At the PET-MAD-S 1.6 (machine-learned potential) level, a neutral V_I center in marshite (copper(I) iodide) (Cu-rich environment, 32 atoms per supercell) shows a formation energy of 2.00 eV.
According to r2SCAN, the (100) face of Cu3SbSe4 [I-42m] (8.4 Å thick film) has a density of states within about 0.2 eV of the Fermi level of 0.620 states/eV per atom.
At the r2SCAN level, a S_P center in zinc-blende aluminum phosphide [F-43m] (1 of 27 replaced) (remark: doubtful) shows a substitution energy of 0.20 eV.
According to PBEsol, the (110) face of cubic lutetium dihydride (7.0 Å thick film) has a work function of 2.03 eV.
At the PBEsol level, the (001) face of IrNiGe [P4/nmm] (6.1 Å thick film) shows a density of states within about 0.2 eV of the Fermi level of 1.124 states/eV per atom.
According to r2SCAN, SrCaNb2O6 [P4mm] has a density of states within about 0.4 eV of the Fermi level of 0.251 states/eV per atom.
According to PET-OMAD-S (machine-learned potential), the (0001) face of Ga3Pt2 [P-3m1] (10.5 Å thick film) has a surface energy of 1.11 J/m².
At the PBEsol level, a (111)-oriented slab of palladium (approximately 9 Å thick, with Pt on the outermost Pd sites) shows a density of states within about 0.2 eV of the Fermi level of 2.073 states/eV per atom.
At the PET-MAD-S 1.6 (machine-learned potential) level, ordered NbPSe0.75S0.25 [C2] shows a formation energy of -0.86 eV per atom.
According to PBEsol, Hf2ZrTi2N5 [C2/m] has a formation energy of -1.87 eV per atom.
According to PBEsol, Al substituting for Ge in a sheet of GeSe (25% Al) has a height between the outermost atoms of 2.785 Å, a mean distance from the doped site to its 3 nearest neighbours of 2.667 Å and a change in area per atom of -3.284 %.
According to PBEsol, a Cd_Zn center (site 2 of 2) in SnHfZn2O6 [R3] (1 of 8 replaced) has a calculated widest gap near the Fermi level of 2.508 eV and a calculated gap between filled and empty levels of 2.508 eV.
According to LDA, the (100) surface of YZnAsO [P4/nmm] (4.0 Å film) has a calculated smallest direct gap of 0.941 eV. As measured, bulk YZnAsO (P4/nmm) has a band gap of 1.9 eV (optical).
At the PBEsol level, dinickel silicide [P-62m] shows a density of states within about 0.4 eV of the Fermi level of 0.448 states/eV per atom.
At the r2SCAN+D3(BJ) level, InGaS2 [Pmn21] (remark: doubtful: it includes the strain energy of another functional's geometry) shows a formation energy of -0.74 eV per atom.
At the PBE level, Sc2Ge2S5 [P-3m1] shows a calculated smallest direct gap of 0.950 eV.
At the PBE level, Ag substituting for Pb (site 2 of 2) in Pb4CdSnTe6 [P-3m1] (1 in 12) shows a lattice constant a of 4.541 Å, a lattice constant c of 22.32 Å, a mean distance from the doped site to its 6 nearest neighbours of 3.106 Å and a change in volume per atom of -1.919 %.
According to PBEsol, the (11-20) face of wurtzite gallium phosphide (3.8 Å thick film) has a surface energy of 0.66 J/m². Experimentally, GaP (zinc-blende, F-43m) has a surface energy of 1.9 J/m² ((110) face).
At the r2SCAN+D4 level, Bi substituting for Si (6-fold site) in γ-Si3N4 [Fd-3m] (1 in 12) (remark: doubtful: it includes the strain energy of another functional's geometry) shows a substitution energy of 10.43 eV.
At the LDA level, tolbachite (copper(II) chloride) shows a largest spin moment on one atom of 0.041 μB. Experimentally, CuCl2 (C2/m) has an ordered moment of 0.5 μB (monoclinic layered, for Cu, 2 K, neutron powder diffraction).
At the r2SCAN level, TiBr3Cl [C2] (remark: doubtful) shows an electron effective mass of 4.52 electron masses.
At the r2SCAN level, MgAg2GeS4 [Ama2] (remark: doubtful: it includes the strain energy of another functional's geometry) shows a formation energy of -0.65 eV per atom.
At the PBEsol level, a neutral V_Se center in a sheet of hafnium diselenide (+1% in-plane biaxial strain, 36-atom supercell) shows a calculated widest gap near the Fermi level of 0.810 eV and a calculated gap between filled and empty levels of 0.000 eV.
According to SevenNet-0 (machine-learned potential), the (010) surface of Cd2SnO4 [Pbam] (10.0 Å film) has a surface energy of 0.73 J/m².
At the WC level, AlVMnB2 [C2/m] shows a density of states within about 0.4 eV of the Fermi level of 0.512 states/eV per atom.
At the PBEsol level, the (11-20) face of MoZrN2 [P-6m2] (8.8 Å thick film) shows a surface energy of 2.30 J/m².
According to PBEsol, a free-standing 2D crystal of PtTaS3Te has a lattice constant a of 3.428 Å, a lattice constant b of 5.985 Å, a mean distance to the nearest neighbour of 2.449 Å, a height between the outermost atoms of 3.317 Å and a mean distance from Te to its 3 nearest neighbours of 2.770 Å.
According to PBEsol, a neutral V_Sn center in SnSi2Ge3 [P3m1] (24-atom supercell) has a density of states within about 0.4 eV of the Fermi level of 0.258 states/eV per atom.
According to PBE, the (110) face of ordered PbSe0.5S0.5 [P4/mmm] (9.2 Å thick film) has an ionization energy of 4.42 eV.
According to LDA, O substituting for C (next to 5 Ta) in Ta3NbC4 [P-6m2] (1 in 16) has a density of states within about 0.4 eV of the Fermi level of 0.437 states/eV per atom.
At the rev-vdW-DF2 level, rhombohedral graphite (carbon) [R-3m] shows a lattice constant a of 2.466 Å and a lattice constant c of 9.917 Å. Experiment gives C (R-3m) a = 2.461, c = 10.064 Å (graphite β, rhombohedral, 298 K).
According to PBE, V substituting for Hf (site 1 of 2) in ZrHf3O8 [P-4m2] (1 in 6) has a net spin moment of the cell of 0.999 μB and a largest spin moment on one atom of 0.979 μB.